Computed values

AlSF in P3m1, No. 156 | HSE06+D3 | volume 19.3 Å³ per atom
ScTiS in P4/nmm, No. 129 | r2SCAN meta-GGA | volume 18.1 Å³ per atom
ordered ScP0.25As0.75 in Cmmm, No. 65, [010] axis strained uniaxially by -1.5% | r²SCAN+SOC | volume 19.9 Å³ per atom
Sn3C in P-3m1 | GGA-PBEsol | volume 23.0 Å³ per atom
ordered Nb2Te0.25Se0.75 in I4mm, No. 107 | rVV10 | volume 20.7 Å³ per atom
Ta2Nb4CN2 in C2, No. 5 | r2SCAN meta-GGA | volume 13.6 Å³ per atom
Sn3Ge8C in P3m1 | HISS | volume 23.5 Å³ per atom
Zr2TiHfO8 in C222, No. 21 | GGA-PBEsol | volume 13.4 Å³ per atom
AgZr2Sn in I4/mmm | HSE06 hybrid DFT | volume 20.8 Å³ per atom
Zr2TaSe4Te2 in P3m1, No. 156 | rVV10 | volume 26.6 Å³ per atom
ordered SnSe0.5S0.5 in Pm, No. 6 | DFT-LDA | volume 23.8 Å³ per atom
Ti3Ir in Cmcm, No. 63 | DFT-LDA | volume 14.8 Å³ per atom; vs expt.: Ti3Ir (Pm-3n): volume = 15.64 Å³/atom (diffraction)
KAgO2 in Pmmm, No. 47 | N12 | volume 15.9 Å³ per atom
Ti2AlN MAX phase, (0001) biaxial strain, ε = +0.5% | optB86b-vdW | volume 13.2 Å³ per atom
KFeO6Cl in P312, No. 149 | TM | volume 12.8 Å³ per atom
Ba2Au2Sn in Immm, No. 71, (100) biaxial strain, ε = -3% | r²SCAN+SOC | volume 29.4 Å³ per atom
LaNiBi in F-43m, No. 216 | MACE-MPA-0 (machine-learned potential) | volume 25.3 Å³ per atom
Ti4CuAg in P4/mmm | BEEF-vdW | volume 16.5 Å³ per atom
CaHgSe2 in R-3m | r2SCAN meta-GGA | volume 25.3 Å³ per atom
MnRh2Al3 in P4/mmm, No. 123, (001) biaxial strain, ε = -1.5% | DFT-LDA | volume 12.4 Å³ per atom
ScCuAg in I4mm, No. 107 | HSE06 hybrid DFT | volume 17.1 Å³ per atom
CdGeTeO6 in P312, No. 149 | r²SCAN0 | volume 11.7 Å³ per atom
CrAlF6 in R-3, No. 148 | PBEsol+U | volume 10.9 Å³ per atom
CrPt4Pd in Pmmm, No. 47 | r²SCAN+rVV10 | volume 14.8 Å³ per atom